MgTiB$_4$ in #47 / PBEsol / mean atomic volume 8.8 Å^3/atom
cesium hexafluoroniobate in #148 / SevenNet-0+D3(BJ) (machine-learned potential) / mean atomic volume 18.4 Å^3/atom; vs lab value: volume 18.22 Å³/atom (diffraction)
zincblende aluminum phosphide in #216, -1.6% biaxial strain in the (110) plane / GFN1-xTB (tight binding) / mean atomic volume 21.0 Å^3/atom
TiAlN$_2$ in #115 / PBE / mean atomic volume 11.5 Å^3/atom
WCSi in I4mm / MACE-MPA-0 (machine-learned potential) / mean atomic volume 12.4 Å^3/atom
L12 ZrIr3 in Pm-3m, -1.5% biaxial strain in the (001) plane / LDA / mean atomic volume 14.9 Å^3/atom; vs lab value: unstrained ZrIr3 (Pm-3m): volume 15.29 Å³/atom (diffraction)
YTlSe$_2$ in #166 / LDA / mean atomic volume 26.7 Å^3/atom
AuLi in P63/mmc / WC / mean atomic volume 18.2 Å^3/atom
α-tin in #227 / PBEsol / mean atomic volume 34.9 Å^3/atom; vs lab value: volume 34.19 Å³/atom (diffraction)
KLiTe in #129, +2% uniaxial strain along [001] / vdW-DF-cx / mean atomic volume 30.1 Å^3/atom; vs lab value: unstrained KLiTe (P4/nmm): volume 30.12 Å³/atom (diffraction)
A15 niobium-tin, +0.5% biaxial strain in the (001) plane / r²SCAN / mean atomic volume 18.7 Å^3/atom; vs lab value: unstrained Nb3Sn (Pm-3n): volume 18.42 Å³/atom (diffraction)
Lu in P63/mmc / PET-OMAD-S (machine-learned potential) / mean atomic volume 27.0 Å^3/atom; vs lab value: volume 29.69 Å³/atom (diffraction)
MgZnO$_2$ in #187 / LDA / mean atomic volume 10.7 Å^3/atom
alpha-titanium in #194 / WC / mean atomic volume 16.7 Å^3/atom; vs lab value: volume 17.66 Å³/atom (diffraction)
rock-salt ScN in Fm-3m, at 1.5 GPa / PET-OMAD-S (machine-learned potential) / mean atomic volume 11.0 Å^3/atom; vs lab value: ScN (Fm-3m) at ambient pressure: volume 10.94 Å³/atom (diffraction)
rhombohedral aluminum carbide, at 10 GPa / PBE / mean atomic volume 11.0 Å^3/atom; vs lab value: Al4C3 (R-3m) at ambient pressure: volume 11.42 Å³/atom (diffraction)
niobium carbide in #194 / PBE / mean atomic volume 11.3 Å^3/atom; vs lab value: NbC (Fm-3m): volume 11.16 Å³/atom (diffraction)
PtAu in R-3m / PBE / mean atomic volume 16.8 Å^3/atom
AlBAs$_2$ in #160, at 5 GPa / PET-OMat-S (machine-learned potential) / mean atomic volume 17.7 Å^3/atom
wurtzite boron phosphide, at 1.5 GPa / r²SCAN+rVV10 / mean atomic volume 11.5 Å^3/atom; vs lab value: BP (F-43m) at ambient pressure: volume 11.68 Å³/atom (diffraction)
zinc-blende HgSe in F-43m, at 2 GPa / MACE-MPA-0+D3(BJ) (machine-learned potential) / mean atomic volume 28.5 Å^3/atom; vs lab value: HgSe (F-43m) at ambient pressure: volume 28.15 Å³/atom (diffraction)
AuGa2 in Fm-3m / r²SCAN / mean atomic volume 18.9 Å^3/atom; vs lab value: volume 18.57 Å³/atom (diffraction)
face-centered cubic aluminum, -0.5% biaxial strain in the (110) plane / PBEsol (remark: doubtful: the k-mesh, or the interpolation on it, may be too coarse) / mean atomic volume 16.1 Å^3/atom; vs lab value: unstrained Al (Fm-3m): volume 16.41 Å³/atom (diffraction)
CuIr in #123 / PBEsol / mean atomic volume 12.8 Å^3/atom
trinickel phosphide in #182 / PBE / mean atomic volume 12.5 Å^3/atom; vs lab value: Ni3P (I-4): volume 10.98 Å³/atom (diffraction)
lanthanum monosulfide in #194 / MACE-MPA-0 (machine-learned potential) / mean atomic volume 26.0 Å^3/atom; vs lab value: LaS (Fm-3m): volume 24.24 Å³/atom (diffraction)
LaPb$_3$ in #221, at 4 GPa / PET-OMAD-S (machine-learned potential) / mean atomic volume 27.4 Å^3/atom; vs lab value: LaPb3 (Pm-3m) at ambient pressure: volume 29.52 Å³/atom (diffraction)
Al2PAs in P-4m2, -1% biaxial strain in the (001) plane / PET-MAD-S 1.6 (machine-learned potential) / mean atomic volume 21.5 Å^3/atom
TiRuAgCu in #119 / PBE / mean atomic volume 14.6 Å^3/atom
half-Heusler ScNiSb / PBEsol / mean atomic volume 18.3 Å^3/atom
zincblende zinc telluride / LDA / mean atomic volume 27.0 Å^3/atom; vs lab value: volume 28.22 Å³/atom (diffraction)
indium antimonide-I / PBEsol / mean atomic volume 34.7 Å^3/atom; vs lab value: volume 34.12 Å³/atom (diffraction)